crystal; symmetry; case; functional; remark; cell volume per atom [Å³ per atom]; experimental value
MgZnTe₂; Cm; -; MACE-MPA-0 (machine-learned potential); -; 32.3; -
LaNi₂Si₂; I4/mmm; -; DFT-PBEsol; -; 15.9; -
SnGeSi2O8; Cmm2; -2% biaxial strain in the (001) plane; LAK; -; 9.0; -
Sn₂CdIn; Fm-3m; -; DFT-PBE; -; 26.9; -
graphite (C); P6₃/mmc; -; GFN1-xTB (tight binding); -; 8.5; volume = 8.82 Å³/atom (diffraction)
MnRuPd₂; Pmmm; -; PET-OMat-S (machine-learned potential); not the ground state; 14.6; -
B1-MoN; Fm-3m; -; SevenNet-0 (machine-learned potential); -; 10.3; MoN (P63mc): volume = 10.01 Å³/atom (diffraction)
InB₄P₅; Cm; -; PET-OMat-S (machine-learned potential); -; 13.9; -
Sc₂CoFeO₆; R3; -; DFT-PBE; -; 10.2; -
PbSi₅C₆; P3m1; under biaxial strain of -1.2% in the (0001) plane; PET-OMat-S (machine-learned potential); -; 11.4; -
antifluorite Mg2Sn; Fm-3m; at 3 GPa; DFT-PBEsol; -; 24.3; Mg2Sn (Fm-3m) at ambient pressure: volume = 25.73 Å³/atom (diffraction)
orthorhombic perovskite BaZrS₃; -; under biaxial strain of -4.5% in the (010) plane; PET-OMat-S (machine-learned potential); -; 24.3; -
H2O; P42nm; +3.6% uniaxial strain along [001]; DFT (LDA); -; 5.3; unstrained H2O (R-3): volume = 8.45 Å³/atom (diffraction)
ZrTiSi₂; Pmn2₁; +3% axial strain in the [100] direction; PET-OMat-S (machine-learned potential); -; 16.6; -
In₂Ga₄P₅As; Cm; -2.4% axial strain in the [100] direction; PET-OMAD-S+D3(BJ) (machine-learned potential); -; 21.4; -
SiGe₃O₈; C2; -; CHGNet 0.3.0 (machine-learned potential); -; 15.1; -